Calculated properties

When Al₃Pt₂ in P3̄m1 is calculated with r²SCAN, the average volume per atom is 15.9 Å³ per atom. We ran PET-OMAD-S (machine-learned potential) on GePb₅C₅Sn in Cm and found that its average volume per atom is 19.7 Å³ per atom. When CsCl-type ScAg is calculated with GGA-PBEsol, the average volume per atom is 19.4 Å³ per atom. In the lab, it shows a volume of 19.86 Å³/atom (diffraction). We ran GGA-PBEsol on W₃NbSi₈ in Cmmm (uniaxially strained by +2% along [010]) and found that its average volume per atom is 13.8 Å³ per atom. We ran rev-vdW-DF2 on ZrNb2N3 in P-3m1 and found that its average volume per atom is 11.2 Å³ per atom. We ran RPBE+D3 on LiF (under biaxial strain of +1% in the (001) plane) and found that its average volume per atom is 8.5 Å³ per atom. Measurements on unstrained LiF (Fm-3m) find a volume of 8.17 Å³/atom (diffraction). When Mo₂W in P3̄m1 (uniaxially strained by -1.2% along [0001]) is calculated with GGA-PBEsol, the average volume per atom is 15.4 Å³ per atom. When Li2TaNbO6 in R3 is calculated with r²SCAN, the average volume per atom is 10.5 Å³ per atom. We ran PET-OMat-S+D3(BJ) (machine-learned potential) on ZrHf₃S₅Se₃ in Cm and found that its average volume per atom is 22.8 Å³ per atom. We ran AM05 on CdTe (uniaxially strained by +3.6% along [001]) and found that its average volume per atom is 34.9 Å³ per atom. As measured, unstrained CdTe (F-43m) has a volume of 34.01 Å³/atom (diffraction). We ran GFN1-xTB (tight binding) on Ge₃Si in P3m1 and found that its average volume per atom is 23.7 Å³ per atom. When SnGeO₄ in Cmmm (uniaxially strained by +1% along [001]) is calculated with LDA, the average volume per atom is 10.6 Å³ per atom. When TaW in P2₁/m is calculated with GGA-PBEsol, the average volume per atom is 16.5 Å³ per atom. We ran CHGNet 0.3.0 (machine-learned potential) on ZnCa₅O₆ in P6̄m2 and found that its average volume per atom is 16.0 Å³ per atom. When ZrHfCN in P3m1 (uniaxially strained by +1.2% along [11̄00]) is calculated with r²SCAN, the average volume per atom is 12.4 Å³ per atom. When Ge₂BiSb₃Te₈ in Pm is calculated with GGA-PBEsol, the average volume per atom is 29.3 Å³ per atom. When Cr₂MoSi₆ in C222 is calculated with GGA-PBE, the average volume per atom is 12.5 Å³ per atom. We ran LDA on CaRuO2Se in P4/mmm (at 5 GPa) and found that its average volume per atom is 14.7 Å³ per atom. We ran r2SCAN+rVV10 on MgSrS₂ in P4/mmm and found that its average volume per atom is 23.1 Å³ per atom. When PdRu in R3̄m is calculated with r²SCAN, the average volume per atom is 14.2 Å³ per atom. We ran PBE+D3(BJ) on beta-ReCl₄ in P2/c (uniaxially strained by +2% along [001]) and found that its average volume per atom is 24.3 Å³ per atom. When 2H-SnS₂ is calculated with PBE+rVV10L, the average volume per atom is 23.7 Å³ per atom. When Sn₇Si in P4̄3m is calculated with LDA, the average volume per atom is 31.1 Å³ per atom. We ran GGA-PBE on Al₅PAs₄ in I4̄ (under biaxial strain of -3% in the (001) plane) and found that its average volume per atom is 22.3 Å³ per atom.